bismuth selenide iodide (BiSeI) [#62], +1.6% uniaxial strain along [010], other dimensions held by PBE+D3(BJ) => nearest-neighbor distance averaged over all atoms 2.915 Å, minimum first-shell distance around Bi 2.749 Å, distance from Bi to its farthest first-shell neighbor 2.874 Å
AlCu [Pm-3m] by r2SCAN+SOC => V/N 12.9 Å3/atom [experiment: AlCu (C2/m): volume 14.03 Å³/atom (diffraction)]
Mn3Al [Pm-3n] by AM05 => calculated band gap Eg 0.00 eV
Ru3Al [#225], on the lattice of Cu3Al by DFT-LDA => nearest-neighbor distance averaged over all atoms 2.473 Å, average nearest-neighbor distance at the 8-coordinate Ru site 2.473 Å
double perovskite Ba2CaIrO6 by DFT (PBEsol) (remark: not the ground state; doubtful) => electronic density of states near the Fermi level (within about 0.2 eV) 0.500 states/eV per atom, spin polarization near EF 20.66 %
zinc monoxide (ZnO), -1% uniaxial strain along [1-100] by SevenNet-l3i5 (machine-learned potential) => V/N 12.4 Å3/atom [experiment: unstrained ZnO (P63mc): volume 11.80 Å³/atom (diffraction)]
ZnLa4HgSe8 [#82] by PET-MAD-S 1.6 (machine-learned potential) => bulk modulus B0 44 GPa
Sn2GeSe3 [P-3m1], +3% biaxial strain in the (10-10) plane by DFT (PBE) => calculated band gap Eg 0.00 eV
HfZr2SiO8 [#35] by MACE-MPA-0 (machine-learned potential) => E_form -3.27 eV/atom
Mg5ZnO6 [#12], -3% biaxial strain in the (001) plane by DFT (PBE) => energy relative to the unstrained structure 20.91 meV per atom, mean in-plane normal stress in the tension-positive convention -11.85 GPa
4H-carborundum, -3% uniaxial strain along [0001] by DFT (PBEsol) => static dielectric constant 10.5 [experiment: unstrained SiC (4H, P63mc): static permittivity 10.2]
In4GaAlP6 [#8] by rVV10 (remark: doubtful: it includes the strain energy of another functional's geometry) => E_form -0.29 eV/atom
Ba3Pb2O7 [#139] by PET-OMat-S (machine-learned potential) => C44 49.06 GPa
BaSrHf2O6 [#123], +1% uniaxial strain along [001] by r2SCAN meta-GGA => energy relative to the unstrained structure 1.297 meV per atom, uniaxial stress (tension positive) 3.116 GPa
In3GaPSb3 [#25], +2.25% biaxial strain in the (001) plane by PBEsol+D3 => calculated band gap Eg 0.00 eV
CrVS4 [P-6m2] by vdW-DF-C09 => E_form -1.07 eV/atom
rock-salt cadmium monosulfide by r2SCAN meta-GGA => V/N 20.3 Å3/atom [experiment: CdS (F-43m): volume 24.81 Å³/atom (diffraction)]
TlNbC2 [#186] by MACE-MPA-0+D3(BJ) (machine-learned potential) (remark: without LO-TO splitting) => highest Γ-point phonon frequency 553 cm⁻¹
Ba2Au3Sb3O8 [#155], at 7.5 GPa by PW91 => V/N 15.7 Å3/atom
BaSrMn2O6 [#187], +2.4% uniaxial strain along [1-100] by r2SCAN meta-GGA (remark: not the ground state) => net spin moment 0.60 μB per atom
AlB2As3 [#187] by PBE+D3(BJ) => electronic density of states near the Fermi level (within about 0.4 eV) 0.263 states/eV per atom
Sr4Al2TaNbO12 [I4/mmm] by DFT-LDA (remark: doubtful) => hole effective mass (harmonic mean over directions) 1.374 m_e
KOsCa2O6 [#225] by rVV10 => electronic density of states near the Fermi level (within about 0.2 eV) 0.467 states/eV per atom, spin polarization near EF 25.58 %, largest single-site spin moment (m_max) 0.187 μB
MgHg2ZnS4 [#156] by DFT (PBEsol) (remark: doubtful: the gap is so narrow that the bands may be inverted) => hole effective mass (harmonic mean over directions) 0.214 m_e